Computed values

LDA predicts that rhombohedral MgCN₂ in R3̄m, no. 166 (under uniaxial strain of -2% in the [112̄0] direction) has a V/N of 10.4 Å³ per atom.

vdW-DF3-opt2 predicts that trigonal SrMg₂F₆ in P3̄1m, no. 162 has a V/N of 13.8 Å³ per atom.

HSE predicts that GaAl7N8 in Cmmm (+2% biaxial strain in the (001) plane) has a calculated band-gap energy of 4.38 eV.

HSE predicts that Li2BaSbP in I4mm (remark: doubtful: it includes the strain energy of another functional's geometry) has a formation energy from the elements of -0.89 eV atom⁻¹.

HSE12s+SOC predicts that tetragonal HfPdCuGa₂ in I4̄m2, no. 119 has a V/N of 16.2 Å³ per atom.

HSE gives CsRbH4N2 in Pm (on the lattice of CsKH4N2) a calculated minimum direct band gap of 3.367 eV.

PET-OMat-S (machine-learned potential) predicts that Ag3AuSe2 in R32 has an elastic modulus C44 of 1.30 GPa and a νH of 0.434.

PBEsol+SOC gives tetragonal CaLaLuZn in I4/mmm, no. 139 a calculated band-gap energy of 0.00 eV.

MACE-MPA-0 (machine-learned potential) predicts that W2IrCu in Fmmm has a V/N of 14.6 Å³ per atom.

HSE predicts that cubic BaSrAuP in F4̄3m, no. 216 has a formation energy from the elements of -0.92 eV atom⁻¹.

GGA-PBEsol predicts that Na3TeF in Pm-3m (-2.4% biaxial strain in the (001) plane, other dimensions held) (remark: without LO-TO splitting) has a highest Γ-point phonon frequency of 296 cm⁻¹.

DD-r²SCANH gives monoclinic AlSe₂ in C2/m, no. 12 a calculated band-gap energy of 1.55 eV.

LDA+SOC gives 3R-NbS2 in R3m (-0.5% biaxial strain in the (0001) plane) a density of states within about 0.2 eV of the Fermi energy of 0.919 states/eV per atom and an avg. Fermi velocity vF of 2.317 10⁵ m/s.

N12 gives orthorhombic ordered Ga₀.₂Al₀.₈N in Imm2, no. 44 a hole conductivity effective mass (directional harmonic mean) of 0.943 mₑ.

r²SCAN+SOC gives tetragonal SrInN in P4/nmm, no. 129 a calculated band-gap energy of 0.00 eV.

GGA-PBEsol gives trigonal LaZrCo₂Sn₂ in P3̄m1, no. 164 a formation energy from the elements of -0.56 eV atom⁻¹.

GGA-PBEsol predicts that cubic Mg₄HfSiO₈ in F4̄3m, no. 216 has a νH of 0.303, a longitudinal wave speed cL in a polycrystal of 7.170 km/s, a polycrystalline transverse sound velocity of 3.812 km/s and a Debye temperature from elastic constants of 579.1 K.

HSE predicts that cubic Rb₂HgTe in Fm3̄m, no. 225 has a V/N of 41.2 Å³ per atom.

HSE gives tetragonal HfTiZnIn in P4mm, no. 99 (+1.2% (001) biaxial strain) a density of states within about 0.2 eV of the Fermi energy of 0.764 states/eV per atom, an avg. Fermi velocity vF of 3.023 10⁵ m/s, a strain energy Es of 1.961 meV atom⁻¹ and an avg. in-plane stress (+ = tension) of 1.201 GPa.

OFR2 predicts that tetragonal ScCuAl₂ in P4/mmm, no. 123 has a formation energy from the elements of -0.36 eV atom⁻¹.

PET-OMAD-S (machine-learned potential) gives tetragonal BiPO₄ in I4₁/a, no. 88 a G_Hill of 37.08 GPa, a polycrystalline Young's modulus (Hill) of 102.4 GPa, an elastic modulus C11 of 215.5 GPa, an elastic modulus C12 of 137.7 GPa, an elastic modulus C13 of 100.7 GPa and an elastic modulus C33 of 186.8 GPa.

vdW-DF-cx gives tetragonal Au₄BC in P4/mmm, no. 123 a density of states within about 0.2 eV of the Fermi energy of 0.551 states/eV per atom.

SevenNet-l3i5 (machine-learned potential) predicts that rhombohedral Cd₃In₂O₆ in R3m, no. 160 has a min. optical phonon freq. at Γ (imag. as negative) of 32.87 cm⁻¹.

In the lab, unstrained InSe (R3m) shows a band gap of 1.26 eV (300 K, Photoluminescence). HSE06+D3(BJ) predicts that gamma-InSe in R3m, no. 160 (-2% (0001) biaxial strain) has a calculated band-gap energy of 1.56 eV.

TM predicts that MgCd2Te3 in Cmc21 (-0.75% uniaxial strain along [001]) has a strain energy Es of 0.326 meV atom⁻¹ and a uniaxial normal stress (compression negative) of -0.353 GPa.

MS0 gives rhombohedral NaRhF₆ in R3̄, no. 148 (-0.8% (0001) biaxial strain) a net spin moment of 0.25 μB/atom.

HSE predicts that HfAu4 in I4/m has an elastic modulus C33 of 187.8 GPa, an elastic modulus C44 of 77.03 GPa, a νH of 0.374, a longitudinal wave speed cL in a polycrystal of 3.486 km/s, a polycrystalline transverse sound velocity of 1.565 km/s and a Debye temperature from elastic constants of 201.2 K.

GGA-PBEsol predicts that orthorhombic PdGa₃ in Cmcm, no. 63 (remark: doubtful: it relaxed to a cell whose proportions differ from the given one's by over 8%) has a V/N of 16.5 Å³ per atom.

GGA-PBEsol gives orthorhombic RuSi in Pnma, no. 62 a V/N of 13.3 Å³ per atom.

LC-ωPBE gives CaMnSi2O6 in R-3 (-3% uniaxial strain along [11-20]) a net spin moment of 0.50 μB/atom.

r²SCAN predicts that wurtzite ZnTe (strained +3.6% in shear between [11̄00] and [112̄0]) has a strain energy Es of 2.851 meV atom⁻¹ and a shear stress σs of 0.889 GPa.

PET-OMAD-S (machine-learned potential) predicts that orthorhombic MgSnPbTe₃ in Imm2, no. 44 has a G_Hill of 20.90 GPa, a polycrystalline Young's modulus (Hill) of 53.56 GPa, a νH of 0.281, a longitudinal wave speed cL in a polycrystal of 3.196 km/s, a polycrystalline transverse sound velocity of 1.764 km/s and a Debye temperature from elastic constants of 187.9 K.